First-principles data

| Crystal | Symmetry | System | Functional | Result | measured |
|---|---|---|---|---|---|
| Li₅TlS₄ | No. 164 | - | r²SCAN | mean atomic volume 18.7 A^3/atom | - |
| GdPtZn | No. 62 | - | GGA-PBE | mean atomic volume 20.2 A^3/atom | - |
| YSc(OH)₆ | No. 148 | - | DD-r²SCANH with spin-orbit coupling | excess of the smallest direct bandgap over the fundamental bandgap at the DD-r2SCANH level 0.05 eV | - |
| PbO | Aem2 | - | HSE | theoretical E_g (direct) 2.64 eV | PbO (P4/nmm): smallest direct gap 2.84 eV (300 K, optical absorption) |
| Cs₂Mn₃Te₄ | No. 72 | - | r²SCAN+rVV10 | mean atomic volume 34.7 A^3/atom | volume 35.18 Å³/atom (108 K, diffraction) |
| thallium monofluoride | No. 198 | - | GGA-PBE | mean atomic volume 24.8 A^3/atom | TlF (Pma2): volume 20.52 Å³/atom (diffraction) |
| Li2MgZrO4 | I-4m2 | - | G0W0 from r²SCAN, before the exciton | theoretical QP gap E_g (G₀W₀, no e–h interaction) 5.64 eV | - |
| Ba2Fe2O5 | Pmma | - | r²SCAN | highest magnetic moment on any atom 3.77 Bohr magnetons; saturation magnetization 0.00 T; lowest energy among non-FM spin configurations, referenced to FM -357 meV per magnetic atom | BaFeO2.5 (monoclinic vacancy-ordered perovskite, P21/c): ordered moment 3.8 μB (for Fe, 300 K, neutron powder diffraction) |
| CuGaI₄ | No. 82 | - | r²SCAN | net magnetic moment μ 0.00 μ_B/atom | - |
| KCrS2 | R-3m | - | spin-polarised G0W0 from HSE06 (with PBE+U's spin-orbit coupling added) | splitting between majority- and minority-spin CBMs (HSE06-based G0W0, SOC included) 0.32 eV; E_g (HSE06+G0W0+SOC) 3.29 eV; energy of the lowest unoccupied d state above the CBM (G0W0 on HSE06, with SOC) 0.00 eV | - |
| osmium(IV) chloride | No. 162 | - | r²SCAN | highest magnetic moment on any atom 1.23 Bohr magnetons; saturation magnetization 0.00 T; lowest energy among non-FM spin configurations, referenced to FM -48 meV per magnetic atom | - |
| LiVF₆ | No. 148 | - | r²SCAN+U | formation energy from the elements -2.94 eV atom⁻¹ | - |
| NiPd₂Cu | No. 129 | - | r²SCAN | mean atomic volume 13.2 A^3/atom | - |
| Cs₂CuNbSe₄ | No. 70 | - | GGA-PBE | theoretical E_g (direct) 1.97 eV | - |
| Tl₂PbMgTe₄ | No. 121 | - | r²SCAN+rVV10 | ρ 7.29 g/cm3; energy relative to the most stable decomposition products 93 meV atom⁻¹; cohesive energy per atom 2.89 eV atom⁻¹ | - |
| CsAgGeF₆ | No. 149 | - | r²SCAN | ρ 3.94 g/cm3; energy relative to the most stable decomposition products 23 meV atom⁻¹; cohesive energy per atom 3.92 eV atom⁻¹ | - |
| YHCl₂ | No. 194 | - | rev-vdW-DF2 | formation energy from the elements -1.96 eV atom⁻¹ | - |
| Cu₃B₄S₈ | No. 81 | - | GGA-PBE | incompressibility 97 GPa | - |
| chalcopyrite TlAgSe2 | I-42d | - | PBE0 | formation energy from the elements -0.28 eV atom⁻¹ | - |
| NiThTe₃ | No. 63 | - | r²SCAN | ρ 8.43 g/cm3; energy relative to the most stable decomposition products 50 meV atom⁻¹; cohesive energy per atom 4.37 eV atom⁻¹ | - |
| 1T-germanium(II) iodide | - | - | HSE | theoretical E_g (direct) 2.67 eV | band gap 2.59 eV (optical measurement) |
| AgPbI₃ | No. 162 | - | r²SCAN+rVV10 | net magnetic moment μ 0.00 μ_B/atom | - |
| LaCoAl₄ | No. 51 | - | r²SCAN | ρ 4.68 g/cm3; energy relative to the most stable decomposition products -4 meV atom⁻¹; cohesive energy per atom 4.34 eV atom⁻¹; N(E_F) 0.20 per eV per atom | density 4.61 g/cm³ (orthorhombic) |
| YNiZn | No. 194 | - | r²SCAN | energy relative to the most stable decomposition products 44 meV atom⁻¹; N(E_F) 0.63 per eV per atom | - |
| Na₂AgHgF₇ | No. 74 | - | r²SCAN | theoretical band-gap energy 0.62 eV | - |
| diiron nitride | No. 58 | - | GGA-PBE | highest magnetic moment on any atom 1.65 Bohr magnetons; saturation magnetization 0.00 T; magnitude of the spin polarization at the Fermi level 0.0 %; lowest energy among non-FM spin configurations, referenced to FM -13 meV per magnetic atom | Fe2N (Pbcn): ordered moment 0.06 μB (for Fe, average moment per Fe); Fe2N (ζ, Pbcn): saturation moment per atom 0.033 μB (0 K) |
| NaAgS | No. 70 | - | r²SCAN+rVV10 | ρ 3.98 g/cm3; energy relative to the most stable decomposition products 11 meV atom⁻¹; cohesive energy per atom 3.18 eV atom⁻¹ | - |
| potassium lithium sulphate | No. 173 | - | r²SCAN | formation energy from the elements -2.05 eV atom⁻¹ | - |
| ThMgCd₂ | No. 225 | - | r²SCAN | net magnetic moment μ 0.00 μ_B/atom | - |
| LiVPO₄ | No. 63 | transition: Néel | r²SCAN+U fit to orders, mean field | mean-field T_N from exchange constants fitted to magnetic orderings 366 K | - |
| CaY | Pm-3m | - | GGA-PBE | formation energy from the elements 0.17 eV atom⁻¹ | - |
| Co₆Rh | No. 148 | - | r²SCAN | net magnetic moment μ 1.76 μ_B/atom | - |